Formula	Space group	Case	Method	Calculated band gap [eV]	experimental value
Zn$_{0.75}$Ni$_{0.25}$Cr$_{2}$O$_{4}$	No. 227	random-alloy phase	HSE06	3.90	-
W0.75Rh0.25O2	P42/mnm	random alloy	HSE06	0.00	-
CuAl0.75Ga0.25Te2	I-42d	random alloy	HSE06	1.88	-
PbAc$_{2}$Br$_{8}$	No. 12	-	r2SCAN+rVV10	3.42	-
Zn$_{2}$TeSe	No. 156	-	r2SCAN+rVV10	1.00	ZnSe0.5Te0.5 (alloy, F-43m): band gap 2.3 eV
Zn$_{0.875}$Mg$_{0.125}$GeO$_{3}$	No. 148	random-alloy phase	HSE06	4.56	-
Gd0.5Bi0.5VO4	I41/amd	random alloy	HSE06	4.18	undoped Gd0.5Bi0.5VO4 (alloy, I41/amd): band gap 2.6 eV (diffuse reflectance)
In$_{0.75}$Ga$_{0.25}$N	No. 186	random-alloy phase	HSE06	1.11	-
Zn0.625Mg0.375V2O4	I41/a	random alloy	HSE06	2.78	-
Ni$_{0.75}$Fe$_{0.25}$MoO$_{4}$	No. 13	random-alloy phase	HSE06	1.47	-
InGeIBr$_{4}$	No. 12	-	r2SCAN+rVV10	2.46	-
BaSi$_{0.875}$Ge$_{0.125}$O$_{3}$	No. 19	random-alloy phase	HSE06	6.16	-
In$_{1.75}$Gd$_{0.25}$O$_{3}$	No. 206	random-alloy phase	HSE06	2.85	-
Sr$_{1.333}$Ba$_{0.667}$Ti$_{6}$O$_{13}$	No. 12	random-alloy phase	HSE06	1.38	-
YNiSb0.257Bi0.743	F-43m	random alloy	HSE06	0.34	-
Ti3Te	I-4	-	r²SCAN	0.00	-
SrAg0.5Cu0.5As	P63/mmc	random alloy	HSE06	0.69	-
Gd$_{2}$Si$_{0.25}$Ge$_{0.75}$O$_{5}$	No. 14	random-alloy phase	HSE06	5.81	-
Ba$_{0.714}$Sr$_{1.286}$In$_{2}$O$_{5}$	No. 46	random-alloy phase	HSE06	2.28	-
Sc$_{2}$SiSe	No. 63	-	r²SCAN	0.00	-
Ba$_{2}$WO$_{5}$	No. 62	-	r²SCAN	3.25	band gap 3.9 eV (powder, UV-vis diffuse reflectance)
Re$_{3}$Se$_{4}$Cl	No. 2	-	r2SCAN+rVV10	1.29	band gap 1.58 eV (scanning tunnelling spectroscopy)
HgTe$_{0.886}$S$_{0.114}$	No. 216	random-alloy phase	HSE06	0.00	-
W$_{0.381}$Mo$_{0.619}$S$_{2}$	No. 194	random-alloy phase	HSE06	1.50	-